Calculated properties

KCl in P63/mmc was studied in DFT (LDA) (remark: without LO-TO splitting), where its top optical phonon equals 181 cm-1. When KCl (Fm-3m) is measured, the highest zone-centre phonon is 145.4 cm⁻¹.

Within DFT-r2SCAN, Pd2Ti in No. 139 (ε_[001] = -2%, uniaxial) is found to have a lattice constant a of 3.271 Å, a lattice constant c of 8.494 Å, a density of 9.527 g/cm³, a mean distance to the nearest neighbour of 2.677 Å, a shortest distance from Pd to its first shell of neighbours of 2.677 Å and a longest distance from Pd to its first shell of neighbours of 3.271 Å. Experiment gives unstrained Pd2Ti (MoSi2 type, I4/mmm) a = 3.24, c = 8.48 Å.